Calculations on orthorhombic Mo2S3Se [Pmn21] with HSE06@PBE yield a calculated E_g (direct) of 1.771 eV. With LDA, we obtain for a (001) slab of tetragonal magnesium ditantalate [P42/mnm] (18.5 Å thin film) a calculated E_g (direct) of 2.686 eV. Experimentally, bulk MgTa2O6 (P42/mnm) has a band gap of 4.28 eV (absorption edge in optical transmission). Calculations on the (11-20) surface of Zn2SSe [R3m] (7.8 Å film) with LDA yield a calculated E_g (direct) of 2.177 eV. With PBE0@PBE, we obtain for ilmenite CdSnO3 [R-3] a calculated E_g (direct) of 3.467 eV. Experiment gives it a band gap of 3.07 eV (ilmenite). Calculations on the (110) surface of MgZnTe2 [Pmc21] (3.9 Å film) with LDA yield a calculated E_g (direct) of 2.422 eV. With rev-vdW-DF2, we obtain for a two-dimensional (2D) nanosheet of monoclinic GeSb2SeTe3 [Cm] (1-layer-thick film) a calculated E_g (direct) of 0.485 eV. With PBE0@PBE, we obtain for the (100) surface of LiSbF2Br2 [Pmn21] (7.8 Å film) a calculated E_g (direct) of 4.861 eV. Calculations on a two-dimensional (2D) nanosheet of monoclinic CdSbSe3 [C2/m] (2 ML) with PBE+D3(BJ) (remark: doubtful: the cells may differ in a second way, such as a distortion that only some of them made, so their differences needn't come from the stated change) yield a calculated E_g (direct) of 0.257 eV. Calculations on monoclinic BiSbSeTe2 [C2/m] with HSE06@PBE yield a calculated E_g (direct) of 0.459 eV. With PBE0@PBE, we obtain for a (110)-oriented slab of indium monoarsenide (slab thickness of about 11 Å) a calculated E_g (direct) of 1.765 eV. Calculations on a (11-20) slab of w-indium mononitride (9.0 Å thin film) with revTPSS yield a calculated E_g (direct) of 0.444 eV. As measured, bulk InN (P63mc) has a band gap of 0.7 eV (photoluminescence). With HSE06+D3(BJ), we obtain for a sheet of InSe [R3m] (3 layers) a calculated E_g (direct) of 1.578 eV. As measured, bulk InSe (rhombohedral, R3m) has a smallest direct gap of 1.35 eV. With PBE, we obtain for the (100) surface of Sr2TiSnO6 [P4/mbm] (5.7 Å film) a calculated E_g (direct) of 2.623 eV. Calculations on monoclinic nickel diphosphide with HSE06 (remark: doubtful: the k-points may have missed a band edge, or a crossing of bands) yield a calculated E_g (direct) of 1.567 eV. In the lab, it shows an optical gap of 0.73 eV (298 K). Calculations on orthorhombic GaAlN2 [Pmc21] with PBEsol yield a calculated E_g (direct) of 2.961 eV. Calculations on a (100) slab of tetragonal Cd2ZnS2Se [I-4m2] (4.1 Å thin film) with PBE+D3 yield a calculated E_g (direct) of 1.964 eV. With LDA, we obtain for a (0001) slab of α-quartz germanium(IV) oxide [P3121] (9.6 Å thin film) a calculated E_g (direct) of 3.427 eV. When bulk GeO2 (hexagonal, quartz type, P3121) is measured, the band gap is 6.6 eV. With HSE06@PBE, we obtain for a (010) slab of monoclinic Li3Al2GaO6 [C2/m] (4.3 Å thin film) a calculated E_g (direct) of 4.052 eV. With GLLB-SC, we obtain for 1T-hafnium(IV) sulfide [P-3m1] a calculated E_g (direct) of 2.744 eV. Calculations on Sb4Se3Te3 [Cm] with PBE+D3(BJ) (remark: doubtful: the gap is so narrow that the bands may be crossed or inverted) yield a calculated E_g (direct) of 0.070 eV. With HSE06@PBE, we obtain for a two-dimensional (2D) nanosheet of orthorhombic WMoS3Te [Pmn21] (2 ML) a calculated E_g (direct) of 1.381 eV. Calculations on a (0001) slab of A-type lanthanum sesquioxide (12.1 Å thin film) with HSE06@PBE yield a calculated E_g (direct) of 5.830 eV. In the lab, La2O3 (C-form, Ia-3) shows an optical gap of 5.6 eV (film, onset of strong absorption, UV absorption edge). Calculations on B1 sodium bromide with HSE06 yield a calculated E_g (direct) of 5.283 eV. In experiments on it, the band gap is 7.1 eV. Calculations on a (010) slab of monoclinic GeSi2N4 [P21/m] (7.4 Å thin film) with HSE06@PBE yield a calculated E_g (direct) of 2.342 eV.